Crystal & Symmetry & Theory & Result & experiment \\
\hline
sodium copper antimonide (NaCuSb2) & Pna21 & HSE06 & computed minimum direct band gap 1.07 eV; density ρ 5.45 g/cm³; energy relative to competing phases 49 meV per atom & - \\
magnesium bismuth antimonide (Mg3BiSb5) & I212121 & HSE06 & computed minimum direct band gap 1.22 eV & - \\
Ba13GeO14 & P21/m & r2SCAN & computed minimum direct band gap 1.08 eV; bandgap calculated with spin–orbit coupling (SOC) 1.08 eV & - \\
lanthanum indium sulfide (LaInS2) & R-3m & HSE06 & computed minimum direct band gap 2.57 eV; bandgap calculated with spin–orbit coupling (SOC) 1.98 eV & - \\
Rb4NaSn8TeBr3Cl16 & P1 & HSEsol & computed minimum direct band gap 3.17 eV; density ρ 3.58 g/cm³ & - \\
thorium magnesium arsenide (ThMg4As4) & R-3m & HSE06 & computed minimum direct band gap 1.80 eV & - \\
strontium titanium oxide (SrTiO3) & R-3c & HSE06 & computed minimum direct band gap 3.41 eV; density ρ 5.16 g/cm³; energy relative to competing phases -35 meV per atom & SrTiO3 (cubic perovskite, Pm-3m): smallest direct gap = 3.77 eV (single crystal, 300 K, spectroscopic ellipsometry); SrTiO3 (phase not stated): density = 5.11 g/cm³ (single crystal, cubic m3m) \\
SnONH & R3m & HSE06+D3 & computed minimum direct band gap 3.58 eV; density ρ 5.64 g/cm³; energy relative to competing phases 78 meV per atom & - \\
SrO2 & C2/c & HSE06 & computed minimum direct band gap 5.31 eV & - \\
indium molybdenum oxide (InMoO3) & R3c & r2SCAN+U & computed minimum direct band gap 1.40 eV & - \\
GeSiO4 & P2/c & HSE06 & computed minimum direct band gap 5.47 eV & - \\
magnesium nickel oxide (MgNiO3) & R-3 & r2SCAN+U & computed minimum direct band gap 1.94 eV & - \\